Formula & Space group & Case & Theory & Remark & top zone-centre optical mode [1/cm] & experiment \\
\hline
Mg3Zn2O5 & R-3m & at 2 GPa & PBEsol & without LO-TO splitting & 654 & - \\
ScInAlN3 & P3m1 & at 8 GPa & PBEsol & without LO-TO splitting & 690 & - \\
monoclinic vanadium gallium oxide V3GaO8 & Cm, #8 & uniaxial [010] strain of -3.6%, laterally clamped & r2SCAN & without LO-TO splitting & 965 & - \\
SrCaBr2 & R-3m & -3% uniaxial strain along [1-100] & PET-OMat-S (machine-learned potential) & without LO-TO splitting & 159 & - \\
Rh2Zr3Cd & Fmmm & - & HSE06 & without LO-TO splitting & 233 & - \\
FeSi-type PtAl & - & biaxially strained by +1.6% in the (111) plane, cell otherwise fixed & PBEsol & without LO-TO splitting & 327 & - \\
rhombohedral CsGaC2S6 & R-3, #148 & - & PET-OMat-S (machine-learned potential) & without LO-TO splitting & 856 & - \\
tetragonal scandium rhodium nickel boride ScRh2NiB & P4/mmm, #123 & - & WC & without LO-TO splitting & 644 & - \\
tetragonal Pd2Cu2InSn intermetallic & I4mm, #107 & (110) in-plane biaxial strain of +0.8% & PET-OMAD-S (machine-learned potential) & without LO-TO splitting & 209 & - \\
rhombohedral titanium selenide Ti2Se3 & R-3c, #167 & (0001) in-plane biaxial strain of +1% & MACE-MPA-0 (machine-learned potential) & without LO-TO splitting & 200 & - \\
orthorhombic indium niobium oxide In3NbO4 & Imm2, #44 & - & MACE-MPA-0 (machine-learned potential) & without LO-TO splitting & 749 & - \\
tetragonal BeCu2SiS4 & I-42m, #121 & (100) in-plane biaxial strain of +1% & r²SCAN+D4 & without LO-TO splitting & 575 & - \\
rhombohedral HgZn3SeTe3 & R3m, #160 & under 1 GPa & PET-MAD-S 1.6 (machine-learned potential) & without LO-TO splitting & 217 & - \\
cubic LiCdBi intermetallic & F-43m, #216 & - & PET-OMAD-S (machine-learned potential) & without LO-TO splitting & 219 & - \\
tetragonal Ni2AgZn intermetallic & P4/mmm, #123 & under 6 GPa & r2SCAN & without LO-TO splitting & 266 & - \\
CoZn2 & P-3m1 & - & PET-OMat-S (machine-learned potential) & without LO-TO splitting & 243 & - \\
NbRuSi2 & P4/nmm & - & r2SCAN & without LO-TO splitting & 382 & - \\
chalcopyrite MgSiN2 & - & ε_[110] = +3%, uniaxial & r2SCAN & without LO-TO splitting & 882 & unstrained MgSiN2 (wurtzite-derived orthorhombic, Pna21): highest zone-centre phonon 1026 cm⁻¹ (powder, Raman) \\
WV2Si6 & C222 & - & r2SCAN & without LO-TO splitting & 453 & - \\
hexagonal Cs4Na2PAs & P-6m2, #187 & - & r2SCAN & without LO-TO splitting & 160 & - \\
monoclinic Pt3Se4TeS & Cm, #8 & - & r²SCAN+rVV10 & without LO-TO splitting & 288 & - \\
NaLiCdO2 & C2/m & +0.75% biaxial strain in the (001) plane & MACE-MPA-0 (machine-learned potential) & without LO-TO splitting & 516 & - \\
Sr2MgZn & P4/mmm & +1.12% shear strain between [100] and [001] & HISS & without LO-TO splitting & 162 & - \\
ullmannite-type IrSbSe & P213, #198 & - & PBEsol & without LO-TO splitting & 237 & - \\
tetragonal Pt2Ag2Zn intermetallic & I4/mmm, #139 & - & r2SCAN & without LO-TO splitting & 216 & - \\
Hf3Zn2Sn & P4/mmm & - & PET-OMat-S (machine-learned potential) & without LO-TO splitting & 176 & - \\
corundum-type V2O3 & R-3c, #167 & biaxially strained by -3.6% in the (10-10) plane, cell otherwise fixed & r2SCAN & without LO-TO splitting & 656 & - \\
tetragonal Hg2BrI & P42cm, #101 & lattice fixed to that of Au2BrI & HSE06+D3(BJ) & doubtful: it relaxed to a cell whose proportions differ from the given one's by over 8%; without LO-TO splitting & 188 & - \\
orthorhombic InAl4SbAs4 & Imm2, #44 & under 6 GPa & r2SCAN & without LO-TO splitting & 394 & - \\
tetragonal BaPtGaSn2 intermetallic & I4mm, #107 & - & PBEsol & without LO-TO splitting & 198 & - \\
delafossite LaCuO2 & R-3m & - & r2SCAN & without LO-TO splitting & 652 & highest zone-centre phonon 652 cm⁻¹ (3-layer polytype, powder, Raman) \\
tetragonal cesium thallium bromide Cs4TlBr5 & I4, #79 & (001) in-plane biaxial strain of +0.5% & PBEsol & without LO-TO splitting & 84 & - \\